Computed values

Calculations on A15 Nb3Al (Pm-3n) (-1% biaxial strain in the (110) plane) with PET-OMat-S (machine-learned potential) yield a V/N of 17.6 Å^3/atom.
Calculations on ordered Mg0.5Cd0.5Se0.75Te0.25 (P3m1) with GGA-PBEsol yield a formation energy of -0.79 eV per atom.
Calculations on ordered MoS1.75Se0.25 (Pm) (under biaxial strain of -3% in the (001) plane) with GFN1-xTB (tight binding) (remark: doubtful: it relaxed to a cell whose proportions differ from the given one's by over 8%) yield a V/N of 17.3 Å^3/atom.
Calculations on wurtzite cadmium telluride (P6_3mc) (under biaxial strain of +1% in the (0001) plane) with PET-OMat-S (machine-learned potential) yield a lowest q = 0 optical phonon frequency ν_opt (minus sign if imaginary) of 29.40 cm⁻¹.
With PET-MAD-S 1.6 (machine-learned potential), we obtain for a 2D slab of titanium diselenide a lowest q = 0 optical phonon frequency ν_opt (minus sign if imaginary) of 54.33 cm⁻¹.
With GGA-PBEsol, we obtain for ordered Ta0.5Nb0.5 (Cmmm) an electronic DOS in a window of about ±0.2 eV centered on the Fermi energy of 1.384 states/eV per atom, an average band velocity magnitude at EF of 5.436 10⁵ m/s, a Voigt–Reuss–Hill shear modulus of 54.83 GPa, a polycrystalline Young's modulus (Hill) of 150.4 GPa, a polycrystalline Poisson's ratio ν (Hill average) of 0.372 and an isotropic aggregate VP of 4.560 km/s.
With GGA-PBE, we obtain for Rb2PtC2 (P-3m1) (keeping the Cs2PtC2 lattice) an average electron effective mass of 0.28 m_0.
Calculations on AgGaSn2O6 (R3) with GGA-PBEsol yield a formation energy of -1.44 eV per atom.
Calculations on a sheet of InGaS2 (+2% biaxial strain in its plane) with GGA-PBEsol (remark: doubtful) yield an EA of 4.47 eV.
Calculations on ordered Na0.75Li0.25S (P-6m2) (uniaxial [0001] strain of -2%) with GGA-PBE yield a V/N of 21.1 Å^3/atom.
Calculations on ordered Zn0.25Cd0.75S (Cm) (P1 atomic arrangement with 46% mixed pairs) with MACE-MPA-0 (machine-learned potential) yield an energy relative to the Cm ordering of -5.887 meV atom⁻¹.
Calculations on GeWS3Se (P3m1) (pressure: 3 GPa) with rev-vdW-DF2 yield a V/N of 18.4 Å^3/atom.
Calculations on Pb2LaNbO6 (Pmm2) (-3% uniaxial strain along [001]) with GGA-PBEsol yield a V/N of 16.9 Å^3/atom.
Calculations on Mg2Zn5O7 (Cm) with GGA-PBEsol yield an average electron effective mass of 0.21 m_0.
With LDA, we obtain for ordered CsSnCl1.5Br1.5 (Cm) a V/N of 34.1 Å^3/atom.
With PET-MAD-S 1.6 (machine-learned potential), we obtain for cubic CsO4Cl (under biaxial strain of +0.8% in the (001) plane) a V/N of 20.4 Å^3/atom. Experiment gives unstrained CsO4Cl (F-43m) a volume of 21.01 Å³/atom (diffraction).
With GGA-PBE, we obtain for YLuTa2O8 (C2) a formation energy of -3.25 eV per atom.
Calculations on Pt5SnPb (P4/mmm) with PET-MAD-S 1.6 (machine-learned potential) yield a formation energy of -0.22 eV per atom.
Calculations on Ta3WC4 (P2/m) with GGA-PBEsol (remark: doubtful: it includes the strain energy of another functional's geometry) yield a ΔE relative to the C2/m ordered structure (42% unlike pairs) of 0.826 meV atom⁻¹.
With r²SCAN, we obtain for FePdCo2 (I4/mmm) (+2.4% (001) biaxial strain, out-of-plane dimension fixed) a nearest-neighbor distance averaged over all atoms of 2.624 Å, a minimum distance from Fe to its nearest neighbors of 2.624 Å and a largest Fe–ligand distance in the first coordination shell of 2.651 Å.
Calculations on FePt2Ni (P-6m2) with GGA-PBE yield a net magnetic moment μ of 1.05 Bohr magnetons per atom.
Calculations on Li2AgHF2 (P-3m1) with PBE+D3(BJ) yield a calculated energy gap of 0.00 eV.
Calculations on cubic NaTaO3 (Pm-3m) (+3% biaxial strain in the (001) plane, other dimensions held) with HSE06@PBE yield a calculated lowest direct band-gap energy E_dir of 4.727 eV. In the lab, unstrained NaTaO3 (orthorhombic, Pnma) shows a band gap of 4.1 eV (direct).
Calculations on ZrSiSe4 (P-4m2) (at 4 GPa) with GGA-PBEsol yield a lattice parameter a of 4.356 Å, a cell parameter along the c axis of 6.692 Å, a mass per unit volume of 5.691 g/cm³, a nearest-neighbor distance averaged over all atoms of 2.514 Å, a minimum distance from Se to its nearest neighbors of 2.483 Å and a largest Se–ligand distance in the first coordination shell of 2.545 Å.